First-principles data

alpha-MnTe (P63/mmc) by r²SCAN => volume 24.5 Å^3/atom [measured: volume = 25.25 Å³/atom (diffraction)]
nickel(II) iodide (NiI₂), 2D sheet by LDA (remark: without LO-TO splitting) => highest phonon wavenumber at q = 0 (without LO–TO splitting) 178 cm-1
alpha-quartz silica by PBEsol => cell length a 4.958 Å, lattice parameter c 5.453 Å, calculated density 2.578 g/cm^3, mean nearest-neighbour distance 1.621 Å, minimum first-shell coordination distance d_min of Si 1.621 Å, longest Si–neighbour distance in the first coordination sphere 1.625 Å [measured: a = 4.91, c = 5.4 Å (α-quartz), density = 2.65 g/cm³ (α-quartz (low quartz))]
trigonal Ge₂Sc₂Te₅ (P3̄m1, trigonal), [0001] axis strained uniaxially by +1.5% by rev-vdW-DF2 => volume 28.8 Å^3/atom
defect chalcopyrite HgGa2Te4 (I-4) by MACE-MPA-0 (machine-learned potential) => volume 33.8 Å^3/atom
rhombohedral C₂MoTi (R3̄m, rhombohedral) by PBE => E_f -0.50 eV per atom
galena (lead(II) sulfide), R3m starting geometry by PET-MAD-S 1.6 (machine-learned potential) => Poisson's ratio (Voigt–Reuss–Hill average) 0.291, longitudinal sound velocity v_l (polycrystalline) 3.545 km s⁻¹, S-wave velocity of the polycrystalline material 1.924 km s⁻¹, Debye temperature from elastic constants 213.6 K [measured: Poisson's ratio = 0.28 (galena, isotropic mean value for mineral), longitudinal speed of sound = 3.75 km/s (298 K), transverse speed of sound = 1910 m/s (NaCl type), Debye temperature = 227 K (200 K, calorimetric)]
trigonal AlGa₂In₃P₆ (P3m1, trigonal) by PBE => orientationally averaged effective hole mass (harmonic average) 0.210 m_e
monoclinic Ge₄SiSn₂Zr (Cm, monoclinic), ordering with Cm symmetry, 0% of pairs unlike by r²SCAN => volume 25.2 Å^3/atom
tetragonal Al₂PbTe₄ (I422, tetragonal) by revPBE => electron band mass 0.19 m_e
Sr3VCr2O9 (P63/mmc) by PBE+U => largest local spin magnetic moment μ_spin 2.450 Bohr magnetons
Sn3Si (P3m1), -2.25% uniaxial strain along [0001] by GFN1-xTB (tight binding) => strain energy 3.404 meV per atom, σ (uniaxial, tension positive) -1.438 GPa
cubic silver tantalate (AgTaO₃) (Pm3̄m, cubic), (001) biaxial strain, ε = -2% by LDA (remark: without LO-TO splitting) => highest phonon wavenumber at q = 0 (without LO–TO splitting) 694 cm-1
orthorhombic B₄Gd₂Ir₅ (Pbam, orthorhombic) by PBE+U => E_f -0.45 eV per atom
trigonal SiSn (P3m1, trigonal), (112̄0) biaxial strain, ε = -2% by PBEsol => out-of-plane strain normal to (112̄0) 1.814 %
AuSbZr2O6 (P4/mmm) by PBE => calculated density 7.125 g/cm^3, mean nearest-neighbour distance 2.215 Å, cell length a 4.071 Å, lattice parameter c 8.399 Å, mean Au-site bond distance (CN = 20) 3.282 Å